DFT results

| Crystal | Space group | Case | Method | Computed band gap [eV] | experiment |
|---|---|---|---|---|---|
| BaCd2P2 | P-3m1 | - | PBE0@PBE | 2.02 | band gap 1.46 eV (powder, photoluminescence) |
| Mo2N | R-3m | (10-11) surface, 12.3 Å film | rVV10 | 0.00 | bulk Mo2N (phase not stated): band gap 0 eV (a metal, no gap) |
| NaMgF3 | Pnma | (001) surface, 5.4 Å film | HSE06@PBE | 7.82 | - |
| CdCr₁₂Ge₂Hg | Fm3̄, #202 | - | LDA | 0.00 | - |
| Al₂As₅Ga₂In(010) slab | Cm, #8 | t_film = 4.1 Å | HSE06 | 2.39 | - |
| HfZrTi2O8 | P1 | - | HSEsol | 4.46 | - |
| Li₂O₃Ti | Immm, #71 | - | r2SCAN | 2.59 | - |
| N₂TaV | Imm2, #44 | - | PBE | 0.00 | - |
| Br₄Cd₃F₂ | I4/mmm, #139 | - | PBE+D4 | 1.68 | - |
| Li4AgCuSb2 | R3m | (11-20) surface, 9.2 Å film | PBE | 0.27 | - |
| LiI | Fm-3m | (110) surface, 4.3 Å film | PBEsol | 3.83 | bulk LiI (Fm-3m): band gap 6.4 eV |
| CInNbTi(112̄0) slab | P6̄m2, #187 | t_film = 7.9 Å | PBE | 0.00 | - |